Crystal  Symmetry  Case  measured  Method  Remark  Highest optical phonon frequency at Γ [cm-1]
KLaZr2O6  Amm2, #38  -  -  SevenNet-l3i5 (machine-learned potential)  without LO-TO splitting  723
Al3P2As  Pmm2, #25  +1.2% shear, axes [001] and [100]  -  PET-MAD-S 1.6 (machine-learned potential)  without LO-TO splitting  461
ordered Na0.5Li0.5LuO2  I-4m2, #119  -  -  DFT (PBEsol)  without LO-TO splitting  468
Au2BiGaO4  P-3m1, #164  -  -  DFT (PBEsol)  without LO-TO splitting  644
Cd2Zn2S3Se  P3m1  +1.5% biaxial strain in the (0001) plane  -  DFT (PBEsol)  without LO-TO splitting  327
ordered Al0.25In0.5Ga0.25As  P-42m, #111  -0.8% strain applied along the [001] axis  -  SevenNet-l3i5 (machine-learned potential)  without LO-TO splitting  310
cassiterite (SnO2)  -  -  highest zone-centre phonon 781 cm⁻¹ (Raman)  SevenNet-l3i5 (machine-learned potential)  without LO-TO splitting  724
B3 AlSb  -  -1.6% strain applied along the [110] axis  unstrained AlSb (F-43m): highest zone-centre phonon 319 cm⁻¹ (infrared reststrahlen reflectivity)  PBE+D3(BJ)  without LO-TO splitting  321
ordered Al2Te0.5Se0.5P  Fmm2, #42  -  -  SevenNet-l3i5 (machine-learned potential)  without LO-TO splitting  420
ZnTe  F-43m  at 1 GPa  ZnTe (zinc blende, F-43m) at ambient pressure: highest zone-centre phonon 177 cm⁻¹ (single crystal, 300 K, off-resonance Raman)  DFT (PBE)  without LO-TO splitting  176
cotunnite-type MgH2  -  -  -  DFT (PBEsol)  without LO-TO splitting  1233
GaS  -  nanosheet, ε_biax = -3% in plane  -  CHGNet 0.3.0 (machine-learned potential)  without LO-TO splitting  302
Y4Se3  R-3m, #166  -  -  WC  without LO-TO splitting  223
SnSi4CGe4  Cm  -  -  PET-MAD-S 1.6 (machine-learned potential)  without LO-TO splitting  703
W2MoN3  P-6m2, #187  biaxially strained by +2% in the (0001) plane  -  PET-MAD-S 1.6 (machine-learned potential)  without LO-TO splitting  495
In2AlAsSb2  P3m1  at 6 GPa  -  DFT (PBEsol)  without LO-TO splitting  379
löllingite-type RuAs2  -  +0.75% strain applied along the [010] axis  -  DFT (PBEsol)  without LO-TO splitting  302
AgInAsCl  P3m1, #156  biaxially strained by -1% in the (0001) plane  -  r2SCAN meta-GGA  without LO-TO splitting  240
GeSiN2O  Cm, #8  -  -  DFT (PBEsol)  without LO-TO splitting  930
CaI2  Pnnm, #58  +0.8% strain applied along the [010] axis  -  DFT (PBEsol)  without LO-TO splitting  193
ordered Sc0.4In0.4Ga0.2N  R3m, #160  -  -  PET-OMat-S+D3(BJ) (machine-learned potential)  without LO-TO splitting  631
PbSnI4  R-3m  -  -  DFT-LDA  without LO-TO splitting  153
ordered Sn0.5Si0.5O2  Cmmm, #65  under 2 GPa  -  DFT (PBE)  without LO-TO splitting  813
PbTiO3  Amm2, #38  -  PbTiO3 (tetragonal, P4mm): highest zone-centre phonon 794 cm⁻¹ (single crystal, A1(LO3) mode, Raman)  CHGNet 0.3.0 (machine-learned potential)  without LO-TO splitting  533